revPBE+D3 gives c-BN a volume of 5.8 Å³ per atom. Measurements on it find a volume of 5.91 Å³/atom (diffraction).